Calculated properties

With PBE+U, we obtain for K2MnCrF7 (Imma, #74) a total magnetic moment per atom of 0.73 μB/atom.
With DFT-PBE, we obtain for CoPdNi (P3m1, #156) a total magnetic moment per atom of 0.93 μB/atom.
Calculations on TiVO4 (Pmn2_1, #31) with vdW-DF yield a total magnetic moment per atom of 0.17 μB/atom.
Calculations on CdCuO2 (R3m) (+1% uniaxial strain along [0001]) with optB86b-vdW yield a total magnetic moment per atom of 0.00 μB/atom.
With DFT-PBEsol, we obtain for a nanosheet of MnBi2Te4 a total magnetic moment per atom of 0.71 μB/atom.
Calculations on EuIn2Ir4Ge4 (I-42m, #121) with PBE+U yield a total magnetic moment per atom of 0.00 μB/atom.
Calculations on Co3Ni4Cu3 (P3m1, #156) (-3% equibiaxial strain in (0001)) with DFT-PBEsol yield a total magnetic moment per atom of 0.65 μB/atom.
Calculations on FeSe2 (P63/mmc) with revTPSS yield a total magnetic moment per atom of 0.63 μB/atom.
With rVV10+U, we obtain for cubic rubidium hexafluoromanganate(IV) a total magnetic moment per atom of 0.33 μB/atom.
With PBE+D3(BJ), we obtain for VZrS2Se2 (P-3m1) (-1.5% biaxial strain in the (0001) plane) a total magnetic moment per atom of 0.18 μB/atom.
With DFT-PBEsol, we obtain for Cs2MnS2 (Ibam) (-0.75% uniaxial strain along [001]) a total magnetic moment per atom of 1.00 μB/atom.
Calculations on NiFe (Pm-3m, #221) (P = 7.5 GPa) with LAK yield a total magnetic moment per atom of 1.92 μB/atom. Measurements on Fe0.5Ni0.5 (alloy, Fm-3m) at ambient pressure find a saturation moment per atom of 1.69 μB (experimental value quoted from Swartzendruber et al.).
With DFT-PBEsol, we obtain for CrAsO4 (Cmcm) (remark: not the ground state) a total magnetic moment per atom of 0.50 μB/atom.
Calculations on MoReS4 (P-6m2, #187) (P = 1 GPa) with rVV10 yield a total magnetic moment per atom of 0.08 μB/atom.
Calculations on Na4CuPdF8 (P-1, #2) (-0.8% equibiaxial strain in (100)) with hybrid DFT (HSE06) yield a total magnetic moment per atom of 0.07 μB/atom.
With DFT-PBEsol, we obtain for BaSrFeBiO6 (F-43m, #216) (+3.6% equibiaxial strain in (001)) (remark: not the ground state) a total magnetic moment per atom of 0.30 μB/atom.
With WC, we obtain for Zn2CrGe2 (Imm2) a total magnetic moment per atom of 0.39 μB/atom.
Calculations on Nb2TiRuO8 (P2/m, #10) with TPSS yield a total magnetic moment per atom of 0.04 μB/atom.
With DFT (LDA), we obtain for HgNiO2 (R-3m, #166) (using the CdNiO2 cell parameters) a total magnetic moment per atom of 0.00 μB/atom.
With hybrid DFT (HSE06), we obtain for a nanosheet of nickel(II) oxide (biaxial in-plane strain ε = -1%) (remark: doubtful: the cells may be in different spin or electronic states, so their differences needn't come from the stated change) a total magnetic moment per atom of 0.00 μB/atom.
Calculations on InCoO3 (P63/mmc) with DFT-PBE yield a total magnetic moment per atom of 0.34 μB/atom.
Calculations on GdAu3Al7 (R-3c) with DFT (r2SCAN) yield a total magnetic moment per atom of 0.64 μB/atom.
With DFT-PBEsol, we obtain for LaYV2O6 (P-3m1, #164) (ferromagnetic) a total magnetic moment per atom of 0.35 μB/atom.
Calculations on TaWCo (P3m1) with DFT-PBE yield a total magnetic moment per atom of 0.28 μB/atom.